First-principles data

Calculations on cubic perovskite NbNaO3 with PET-OMat-S+D3(BJ) (machine-learned potential) yield a lowest optical phonon at the zone centre (negative if imaginary) of -167.4 cm⁻¹.

With OFR2, we obtain for MnSi2 (space group Fm-3m) an energy of formation of -0.08 eV/atom.

Calculations on Cd2Pb2S3Te (space group No. 38) with GLLB-SC yield a mean electron mass of 0.40 m_e.

Calculations on CoIrNb (space group No. 194) with SevenNet-l3i5 (machine-learned potential) yield a volume of 14.3 Å³/atom.

Calculations on ZnTl3AsSe4 (space group P1) with PET-MAD-S 1.6+D3(BJ) (machine-learned potential) yield a bulk modulus of 32 GPa.

Calculations on AlLuH6 (space group No. 166) (using the NdAlH6 cell parameters) with DFT-PBEsol yield a mean distance to the nearest neighbour of 1.816 Å and a mean distance from the Lu site to its 12 nearest neighbours of 2.303 Å.

With r²SCAN+D3(BJ), we obtain for C8H32N4O16P4 (space group No. 82) (at 2 GPa) a volume of 7.9 Å³/atom.

With DFT (LDA), we obtain for Al2CdMn (space group No. 139) (remark: not the ground state) an elastic constant C12 of 142.8 GPa, an elastic constant C13 of 64.70 GPa, an elastic constant C33 of 236.4 GPa, an elastic constant C44 of 63.27 GPa, a largest spin moment on one atom of 1.266 μB and a magnetocrystalline anisotropy (positive for an easy axis) of 0.009 meV/atom.

Calculations on Co2UGe2 (space group No. 139) ((001) plane strained biaxially by +2.4%) with DFT-HSE06 yield a density of states within about 0.2 eV of the Fermi level of 0.340 states/eV per atom, a spin polarisation near the Fermi level of 42.02 % and a largest spin moment on one atom of 2.539 μB.

With r²SCAN+D3(BJ), we obtain for C16H11ClO (space group No. 1) (+1.5% uniaxial strain parallel to [010]) a theoretical smallest direct gap of 2.401 eV.

Calculations on ZnHgMg2S4 (space group No. 8) with DFT-r2SCAN yield a volume of 22.6 Å³/atom.

Calculations on C8H6N2O2S4 (space group No. 2) with HSE06+D3(BJ) yield a theoretical smallest direct gap of 1.906 eV and a hole mass (harmonic mean over directions) of 0.767 m_e.

Calculations on FeScLa2O6 (space group No. 187) with SOGGA yield a net moment of 0.50 μB/atom.

With DFT-r2SCAN, we obtain for Al12NbTi3 (space group No. 229) a reflectance at 589 nm of 46.48 %, a refractive index at 589 nm of 3.059, an extinction coefficient at 589 nm of 2.527, a refractive index at 193 nm of 1.399 and an extinction coefficient at 193 nm of 3.265.

Calculations on Ge2Ga2S5 (space group No. 164) ((0001) biaxial strain, ε_∥ = -3.6%, ε_⊥ = 0) with N12-SX yield a theoretical band gap of 0.00 eV.

Calculations on H4FeO2Cl2 (space group C2/m) (+3% uniaxial strain along [001], other dimensions held) with B3LYP yield a net moment of 0.44 μB/atom. When unstrained H4FeO2Cl2 (C2/m) is measured, the saturation moment per atom is 0.4722 μB (in a saturating field, 4 K, static-field magnetization).

Calculations on Ru7NiV2Si6 (space group No. 42) with DFT-r2SCAN yield a density of states within about 0.4 eV of the Fermi level of 0.489 states/eV per atom.

Calculations on SnZnCu2SeTe3 (space group No. 40) with PET-OMat-S (machine-learned potential) yield a bulk modulus of 47 GPa.

With optB88-vdW, we obtain for C23H12F3NO6Se4 (space group No. 2) a theoretical smallest direct gap of 1.016 eV.

Calculations on Ga2AgCuTa4 (space group No. 6) with DFT-HSE06 yield a theoretical band gap of 0.00 eV.

With DFT (LDA), we obtain for Pd3V (space group No. 221) (+1.5% uniaxial strain parallel to [001]) a theoretical band gap of 0.00 eV.

Calculations on Y2AsSb (space group No. 123) with DFT-PBEsol yield a volume of 26.3 Å³/atom.

Calculations on ReNb8 (space group No. 139) with DFT-PBEsol yield an elastic constant C33 of 296.3 GPa, an elastic constant C44 of 26.84 GPa, a Poisson's ratio (Hill average) of 0.409, a longitudinal speed of sound in a polycrystal of 5.017 km/s, a transverse speed of sound in a polycrystal of 1.970 km/s and an elastic Debye temperature of 258.1 K.

Calculations on Ba2ScBiPb2O9 (space group Cmmm) with DFT-PBEsol yield a theoretical smallest direct gap of 1.095 eV.

With HSE06+D3, we obtain for SO2 (space group Aea2) (at 1 GPa) a mean electron mass of 2.28 m_e.

Calculations on YNi4InAl2 (space group R-3m) with DFT-PBEsol yield a bulk modulus of 95 GPa.

Calculations on Nb2SbO7F (space group No. 65) ((001) plane strained biaxially by +3%) with DFT-PBEsol yield a hole mass (harmonic mean over directions) of 2.444 m_e, an energy relative to the unstrained cell of 32.78 meV/atom and a mean in-plane stress, positive in tension of 13.83 GPa.

With DFT-PBEsol, we obtain for 2H-CuYO2 ((0001) plane strained biaxially by -4.5%) (remark: doubtful: two programs disagree under PBEsol) an extinction coefficient at 193 nm of 0.809.

Calculations on Cd3Mg2S4Se (space group No. 119) with DFT-PBEsol yield a mean electron mass of 0.17 m_e.

With PET-OMat-S (machine-learned potential), we obtain for Ir2LaGeSi (space group No. 107) a shear modulus (Hill average) of 85.04 GPa, a Young's modulus (Hill average) of 210.5 GPa, an elastic constant C11 of 259.2 GPa, an elastic constant C12 of 104.1 GPa, an elastic constant C13 of 77.63 GPa and an elastic constant C33 of 187.6 GPa.

Calculations on Li7Pt (space group No. 225) ((001) plane strained biaxially by +3%) with DFT-HSE06 (remark: doubtful: the k-mesh, or the interpolation on it, may be too coarse) yield a density of states within about 0.2 eV of the Fermi level of 0.255 states/eV per atom.

Calculations on Mn2Pu (space group No. 194) with PBEsol+SOC (remark: doubtful: the run may have ended in a false, metastable or unconverged electronic or spin state) yield a density of states within about 0.4 eV of the Fermi level of 2.464 states/eV per atom, a largest spin moment on one atom of 0.377 μB and a largest orbital moment on one atom, in size of 0.198 μB.